crystal & space group & system & observed & theory & remark & result \\
\hline
SnFe₃Si & Cm & - & - & DFT (r2SCAN) & - & mass density 6.48 g/cc; decomposition energy (negative if stable) 43 meV atom⁻¹; atomization energy per atom 4.52 eV atom⁻¹; total density of states (TDOS) at E_F 0.39 per eV per atom \\
FeVO3 & Pna21 & - & - & DFT (r2SCAN) & - & shear modulus G 62 GPa; E 165 GPa \\
FeGeSi & P4/nmm & - & - & DFT (r2SCAN) & - & cell volume per atom 13.4 A^3/atom \\
Al2ZrO5 & Cmcm & - & - & hybrid DFT (HSE06) & - & calculated band gap 6.46 eV \\
RuMn & Pmma & spin-restricted & - & DFT (r2SCAN) & - & cell volume per atom 12.0 A^3/atom \\
MgMn3GeSe2 & P4/nmm & - & - & DFT (r2SCAN) & - & mass density 4.47 g/cc; decomposition energy (negative if stable) 91 meV atom⁻¹; atomization energy per atom 3.58 eV atom⁻¹ \\
RbNaCoMnSe3 & Pccn & - & - & DFT (r2SCAN) & - & maximum atomic magnetic moment μ_max 4.10 μB; μ_0M 0.00 T; E(lowest non-FM order) − E(FM) -175 meV per magnetic atom \\
HB3O5 & P21 & (100) surface & - & DFT (r2SCAN) & - & specific surface energy 0.35 J m-2 \\
GaCoPt₂ & I4/mmm & - & - & DFT (r2SCAN) & - & ΔE_f -0.44 eV atom⁻¹ \\
Cu2FeRh3O7 & R3m & - & - & r²SCAN+U & - & mass density 6.70 g/cc; decomposition energy (negative if stable) 29 meV atom⁻¹ \\
SiN2O7 & Pc & - & - & r²SCAN+rVV10 & the magnetic order is undecided & net magnetic moment μ 0.00 Bohr magnetons per atom \\
zinc arsenide & I-42d & - & Zn3As2 (Pn-3m): volume 19.61 Å³/atom (diffraction); Zn3As2 (phase not stated): formation enthalpy -133.89 kJ/mol (single crystal, 298.15 K) & a learned potential, on a structure that the potential relaxed and DFT didn't & - & mean atomic volume of the structure optimised with a machine-learned potential and not with DFT 20.06 A^3/atom; ΔE_f with both energy and relaxation from an ML potential instead of DFT -0.175 eV atom⁻¹; MLP-predicted formation energy with respect to competing phases for a structure relaxed by the MLP only, without DFT 44 meV atom⁻¹ \\
ReRuO₆ & R-3 & - & - & hybrid DFT (HSE06) & - & calculated band gap 0.00 eV \\
NaTlBr2F2 & R-3m & - & - & DFT (r2SCAN) & - & mass density 5.64 g/cc; decomposition energy (negative if stable) 125 meV atom⁻¹; atomization energy per atom 2.85 eV atom⁻¹ \\
diphosphorus pentasulfide & Fdd2 & - & - & r²SCAN+rVV10 & - & shear modulus G 12 GPa; E 30 GPa \\
Y₃O₄ & C2/m & - & - & DFT (r2SCAN) & - & cell volume per atom 14.9 A^3/atom \\